| compound | symmetry | case | theory | remark | result | experimental value |
|---|---|---|---|---|---|---|
| Ti2PbSrO6 | Pmm2 | - | MACE-MPA-0 (machine-learned potential) | - | bulk modulus 80 GPa | - |
| zinc-blende CdTe | F-43m | [111] axis strained uniaxially by +1% | PBE | - | volume 37.0 Å³/atom | unstrained CdTe (F-43m): volume 34.01 Å³/atom (diffraction) |
| SnLiMg | F-43m | [111] axis strained uniaxially by +1% | PBEsol | - | volume 21.4 Å³/atom | - |
| CdCuO2 | P4/nmm | - | PBEsol | - | formation energy -0.56 eV/atom | - |
| SnLiSr | P6_3/mmc | (0001) biaxial strain, ε = +1.5% | PBEsol | doubtful | density of states within about 0.4 eV of the Fermi level 0.210 states/eV per atom | - |
| SnZnO2 | P4mm | - | r2SCAN | doubtful | hole mass (harmonic mean over directions) 1.113 m_e | - |
| CrCuKN2 | P-4m2 | - | optB88-vdW | - | largest spin moment on one atom 2.026 μB | - |
| Hf2SrSnO6 | Amm2 | - | HSE06@PBE | - | computed smallest direct gap 4.520 eV | - |
| GeSi8C3 | Cm | [001] axis strained uniaxially by +2% | GFN1-xTB (tight binding) | - | volume 17.4 Å³/atom | - |
| MgZr | Pm-3m | - | WC | - | computed band gap 0.00 eV | - |
| zinc-blende AlAs | - | (001) biaxial strain, ε = -0.75% | PET-OMat-S+D3(BJ) (machine-learned potential) | - | energy relative to the unstrained cell 0.931 meV/atom; mean in-plane stress, positive in tension -0.852 GPa | - |
| AlNi2W | Fm-3m | - | PET-OMAD-S (machine-learned potential) | - | lowest optical phonon at the zone centre (negative if imaginary) 139.1 cm⁻¹ | - |